mBEEF gives Ba2ScAuO6 (Fm-3m) a computed width of the largest electronic gap close to EF of 1.758 eV and a computed highest occupied to lowest unoccupied eigenvalue gap of 1.758 eV.

PBE0 gives Sb at the Se position (next to 1 Si and 1 Sn) in ordered Sn0.25Ge0.5Si0.25Se2 (P2) (1 in every 16 substituted) a computed width of the largest electronic gap close to EF of 1.913 eV, a computed highest occupied to lowest unoccupied eigenvalue gap of 1.913 eV, a total spin moment ms of the cell of 1 μ_B and a highest spin magnetic moment among all atomic sites of 0.354 μ_B.

HSE predicts that Sb at the Te position in Pb2CdSeTe2 (P-3m1) (1 in every 8 substituted) has a computed width of the largest electronic gap close to EF of 0.424 eV and a computed highest occupied to lowest unoccupied eigenvalue gap of 0.000 eV.

HSE gives As substituting for N (next to 2 Al and 2 Ga) in InGaAl2N4 (Amm2) (1 in 32) a computed width of the largest electronic gap close to EF of 2.526 eV and a computed highest occupied to lowest unoccupied eigenvalue gap of 2.526 eV.

HSE predicts that Zn at the In position (site 1 of 2) in HgIn2Se2Te2 (C2) (1 in every 10 substituted) has a computed width of the largest electronic gap close to EF of 1.184 eV and a computed highest occupied to lowest unoccupied eigenvalue gap of 0.000 eV.

r²SCAN0 gives neutral Sn on the Pt site in Sn3Pt2S10 (P-3m1) (45-site supercell) a computed width of the largest electronic gap close to EF of 2.210 eV and a computed highest occupied to lowest unoccupied eigenvalue gap of 2.210 eV.

HSE gives Ge at the C position (site 3 of 8) in Ti3Si5C8 (Pm) (1 in every 16 substituted) a computed width of the largest electronic gap close to EF of 0.958 eV and a computed highest occupied to lowest unoccupied eigenvalue gap of 0.958 eV.

HSE gives Ga at the In position in BaCu3InS4 (Ama2) (1 in every 4 substituted) a computed width of the largest electronic gap close to EF of 2.137 eV and a computed highest occupied to lowest unoccupied eigenvalue gap of 2.137 eV. When undoped BaCu3InS4 (Ama2) is measured, the band gap is 2.02 eV (UV-vis diffuse reflectance).

BLYP gives a neutral As vacancy in CaSnAs2O8 (C2/m) (48-atom cell) (remark: doubtful) a computed width of the largest electronic gap close to EF of 1.212 eV.

HSE06+SOC predicts that Mn at the Li position (11-fold site) in Li4CaSb2 (R-3m) (1 in every 28 substituted) (remark: doubtful: the k-mesh, or the interpolation on it, may be too coarse) has a computed width of the largest electronic gap close to EF of 0.625 eV and a total spin moment ms of the cell of 3.996 μ_B.

r²SCAN predicts that CrAlF6 (P-31c) has a computed width of the largest electronic gap close to EF of 3.349 eV and a computed highest occupied to lowest unoccupied eigenvalue gap of 3.349 eV.

WC gives neutral interstitial Li in Ge5Si7 (P2) (48-site supercell) a computed width of the largest electronic gap close to EF of 0.386 eV and a computed highest occupied to lowest unoccupied eigenvalue gap of 0.000 eV.

HISS gives In at the Ga position in ordered Ga0.5Al1.5NP (P3m1) (1 in every 4 substituted) a computed width of the largest electronic gap close to EF of 0.597 eV and a computed highest occupied to lowest unoccupied eigenvalue gap of 0.597 eV.

DD-r²SCANH gives S at the O position (next to 1 Ge, 1 Hf and 1 Si) in HfGeSi2O8 (Cmm2) (1 in every 16 substituted) a computed width of the largest electronic gap close to EF of 5.532 eV and a computed highest occupied to lowest unoccupied eigenvalue gap of 5.532 eV.

r²SCANh predicts that ordered In0.375Ga0.625As (Fmm2) has a computed width of the largest electronic gap close to EF of 0.929 eV and a computed highest occupied to lowest unoccupied eigenvalue gap of 0.929 eV.

AM05 predicts that neutral interstitial In in ordered In0.5Ga0.5P (Cm) (32-site supercell) has a computed width of the largest electronic gap close to EF of 0.904 eV and a computed highest occupied to lowest unoccupied eigenvalue gap of 0.000 eV. Measurements on undoped In0.5Ga0.5P (alloy, F-43m) find a band gap of 1.9 eV (298 K, direct, random alloy (disordered Ga/In)).